Computed values

* cinnabar (mercury sulfide), (11-20) biaxial strain, ε = -1.6%: HSE06+D3(BJ) volume per atom 22.5 Å3/atom [experimental value: unstrained HgS (P3221): volume = 23.55 Å³/atom (diffraction)]